DFT results

triclinic AgSnBr₃ in P1, triclinic | PBEsol (remark: without LO-TO splitting) | highest-frequency Γ mode without LO–TO splitting 159 cm^-1
tetragonal Sr₂AuSb in P4/mmm, tetragonal | AM05 (remark: without LO-TO splitting) | highest-frequency Γ mode without LO–TO splitting 149 cm^-1
cubic LiScNiSi in F-43m, cubic, +1.2% biaxial strain in the (001) plane | PBEsol (remark: without LO-TO splitting) | highest-frequency Γ mode without LO–TO splitting 458 cm^-1
rhombohedral AuSiAs in R3m, rhombohedral | r2SCAN (remark: without LO-TO splitting) | highest-frequency Γ mode without LO–TO splitting 485 cm^-1
TlSbF4 in C2 | HSE06 (remark: without LO-TO splitting) | highest-frequency Γ mode without LO–TO splitting 530 cm^-1
tetragonal V₄CrFe in P4/mmm, tetragonal, +1% biaxial strain in the (001) plane | r2SCAN (remark: without LO-TO splitting) | highest-frequency Γ mode without LO–TO splitting 342 cm^-1
vacancy-ordered double perovskite Rb2SnCl6 in Fm-3m | PBEsol (remark: without LO-TO splitting) | highest-frequency Γ mode without LO–TO splitting 300 cm^-1 [measured: highest zone-centre phonon 318 cm⁻¹ (at room temperature, by Raman spectroscopy, on small crystals)]
Cu3AgCl4 in I-42m | PBEsol (remark: without LO-TO splitting) | highest-frequency Γ mode without LO–TO splitting 252 cm^-1
rhombohedral Ba₂BiSbO₆ in R-3, rhombohedral | SevenNet-0 (machine-learned potential) (remark: without LO-TO splitting) | highest-frequency Γ mode without LO–TO splitting 653 cm^-1
InGa3Te3S in P3m1, -2% biaxial strain in the (0001) plane | rVV10 (remark: without LO-TO splitting) | highest-frequency Γ mode without LO–TO splitting 275 cm^-1
tetragonal ZnAlBO₄ in I-4, tetragonal, +1.6% biaxial strain in the (001) plane, other dimensions held | PBEsol (remark: without LO-TO splitting) | highest-frequency Γ mode without LO–TO splitting 911 cm^-1
monoclinic Sc₃AsS₂Se₄ in Cm, monoclinic, +1.5% uniaxial strain along [010] | HSE06+D3(BJ) (remark: without LO-TO splitting) | highest-frequency Γ mode without LO–TO splitting 340 cm^-1
rhombohedral ordered ZnS₀.₄Se₀.₄Te₀.₂ in R3m, rhombohedral, +1.5% biaxial strain in the (10-10) plane | Stillinger-Weber (force field) (remark: without LO-TO splitting) | highest-frequency Γ mode without LO–TO splitting 425 cm^-1
cubic ordered Na₀.₅K₀.₅In₀.₅Ga₀.₅F₃ in F-43m, cubic, +4.5% shear strain between [001] and [110] | r2SCAN (remark: without LO-TO splitting) | highest-frequency Γ mode without LO–TO splitting 539 cm^-1
Mo₂GaC MAX phase, +1% biaxial strain in the (0001) plane | PBEsol (remark: without LO-TO splitting) | highest-frequency Γ mode without LO–TO splitting 617 cm^-1
tetragonal Na₂LiPO₄ in I-42m, tetragonal | MACE-MPA-0 (machine-learned potential) (remark: without LO-TO splitting) | highest-frequency Γ mode without LO–TO splitting 944 cm^-1